DFT results

At the AFQMC level, scheelite-type zirconium germanate (on the r2SCAN structure) (remark: in a supercell of 12 atoms, carried to the infinite crystal by the RPA) shows a volume of 10.4 Å³ per atom. As measured, it has a volume of 10.41 Å³/atom (diffraction).

At the BEEF-vdW level, heazlewoodite (nickel subsulfide) shows a volume of 13.8 Å³ per atom. In the lab, it shows a volume of 13.60 Å³/atom (diffraction).

According to HSE06+D3, In (I4/mmm) has a volume of 24.8 Å³ per atom. Measurements on it find a volume of 26.02 Å³/atom (diffraction).

At the MS2 level, As1 Ce1 Rh1 (#62) shows a volume of 18.9 Å³ per atom. In the lab, it shows a volume of 19.92 Å³/atom (diffraction).

According to r²SCAN+rVV10, Ca1 O3 Pt1 (#63) has a volume of 11.3 Å³ per atom. In experiments on Ca1 O3 Pt1 (Cmcm), the volume is 11.40 Å³/atom (diffraction).

At the r²SCAN level, C54-titanium disilicide shows a volume of 14.0 Å³ per atom. In experiments on it, the volume is 14.14 Å³/atom (diffraction).

At the B3LYP level, Cu4O3 (I41/amd) shows a volume of 12.4 Å³ per atom. In experiments on it, the volume is 12.09 Å³/atom (diffraction).

At the rVV10 level, tetragonal Heusler Rh2FeSn shows a volume of 15.6 Å³ per atom.

According to r²SCAN-L, NaCl-type potassium iodide has a volume of 43.6 Å³ per atom. In experiments on KI (Fm-3m), the volume is 44.09 Å³/atom (diffraction).

According to AM05, α-Bi2O3 (P21/c) has a volume of 16.6 Å³ per atom. In the lab, it shows a volume of 16.47 Å³/atom (diffraction).

At the PBE0 level, Al3 H6 K1 O14 S2 (#166) shows a volume of 9.5 Å³ per atom. Experimentally, it has a volume of 9.32 Å³/atom (diffraction).

According to vdW-DF2, A15 Ti3Ir has a volume of 16.6 Å³ per atom. Experimentally, it has a volume of 15.64 Å³/atom (diffraction).

According to BEEF-vdW, I1 S1 Sc1 (#59) has a volume of 32.3 Å³ per atom.

At the PBE level, Ni2MnIn (Fm-3m) shows a volume of 13.9 Å³ per atom. Measurements on it find a volume of 14.01 Å³/atom (diffraction).

At the r²SCAN level, Gd1 Ni1 (#63) shows a volume of 20.4 Å³ per atom. Measurements on it find a volume of 20.66 Å³/atom (diffraction).

At the r²SCAN+rVV10 level, HgIn2Se4 (I-4) shows a volume of 28.6 Å³ per atom. Measurements on it find a volume of 28.00 Å³/atom (diffraction).

At the r²SCAN+rVV10 level, monoclinic copper germanium sulfide (#9) shows a volume of 18.1 Å³ per atom.

According to BEEF-vdW, Pt2Al3 (P-3m1) has a volume of 16.4 Å³ per atom.

At the PBE0 level, cryolite (sodium hexafluoroaluminate) shows a volume of 11.8 Å³ per atom. In experiments on Na3AlF6 (P21/c), the volume is 11.72 Å³/atom (diffraction).

At the HSEsol level, B2 YAu (Pm-3m) shows a volume of 22.5 Å³ per atom. Measurements on it find a volume of 22.54 Å³/atom (diffraction).

At the HSE06+D3 level, thorianite (thorium dioxide) shows a volume of 14.2 Å³ per atom. As measured, ThO2 (Fm-3m) has a volume of 14.57 Å³/atom (diffraction).

At the BEEF-vdW level, monoclinic boron sulfide shows a volume of 22.8 Å³ per atom. In the lab, B2S3 (P21/c) shows a volume of 20.04 Å³/atom (diffraction).

According to r²SCAN, cubic Laves phase HoIr2 has a volume of 17.6 Å³ per atom. Experiment gives it a volume of 17.60 Å³/atom (diffraction).

According to rev-vdW-DF2, Th2S3 (thorium sesquisulfide) (#62) has a volume of 23.0 Å³ per atom. Experiment gives it a volume of 23.61 Å³/atom (diffraction).